{"compound": "Al1 In5 P5 Sb1", "space_group": "Pmm2", "system": "-2% uniaxial deformation along [100]", "method": "MACE-MPA-0 (machine-learned potential)", "ΔE vs. the undeformed cell [meV atom⁻¹]": 2.520, "σ (uniaxial, tension positive) [GPa]": -1.503}
{"compound": "CFN", "space_group": "Imm2", "method": "rVV10", "E_form [eV atom⁻¹]": -0.12}
{"compound": "Ga2AlP3", "space_group": "Cm", "system": "+2% biaxial strain in the (010) plane, other dimensions held", "method": "r2SCAN", "calculated minimum direct energy gap [eV]": 1.794}
{"compound": "C7H4Cl2O", "space_group": "P2_1", "expt.": "volume 12.56 Å³/atom (120 K, diffraction)", "method": "r2SCAN+D3(BJ)", "volume [Å³/atom]": 12.2}
{"compound": "Ga2 Mg3 Pd4", "space_group": "P-3m1", "system": "-2.4% isotropic strain within the (0001) plane", "method": "LDA", "calculated bandgap energy [eV]": 0.00}
{"compound": "Ba1 Ge2 Mn2", "space_group": "I4/mmm", "system": "-2% isotropic strain within the (001) plane", "method": "SevenNet-l3i5 (machine-learned potential)", "volume [Å³/atom]": 20.7}
{"compound": "Cs4BeAsP", "space_group": "R3m", "method": "rSCAN", "me* [mₑ]": 0.34}
{"compound": "Ga1 La1 Pt1 Si1", "space_group": "Cmcm", "method": "mBEEF", "volume [Å³/atom]": 20.1}
{"compound": "Al2 La4 O1", "space_group": "I4/mmm", "method": "r2SCAN", "density of states N(E) averaged over approximately EF ± 0.2 eV [states/eV per atom]": 0.688}
{"compound": "Al2 Cd1 Te4", "space_group": "P-42m", "method": "LDA", "me* [mₑ]": 0.27}
{"compound": "Pd8Sn2Bi", "space_group": "C2/m", "method": "r2SCAN", "density of states N(E) averaged over approximately EF ± 0.4 eV [states/eV per atom]": 0.424}
{"compound": "anti-ThCr2Si2-type Gd2BiO2", "system": "+2% isotropic strain within the (001) plane", "method": "r2SCAN", "volume [Å³/atom]": 21.4}
{"compound": "Ba2 O6 Pr1 Ru1", "space_group": "P4/mmm", "system": "+1.5% uniaxial deformation along [100]", "method": "HLE17", "remark": "doubtful", "net magnetic moment μ [μB per atom]": 0.42}
{"compound": "ordered Sb2S1.5SeTe0.5", "space_group": "P3m1", "system": "+0.75% uniaxial deformation along [1-100]", "method": "r2SCAN+D3(BJ)", "volume [Å³/atom]": 26.9}
{"compound": "Zr2SnS6", "space_group": "P-3m1", "method": "rev-vdW-DF2", "volume [Å³/atom]": 22.6}
{"compound": "Al1 As3 Ga5 N3", "space_group": "P3m1", "method": "PBEsol+D3", "remark": "doubtful: it includes the strain energy of another functional's geometry", "E_form [eV atom⁻¹]": -0.19}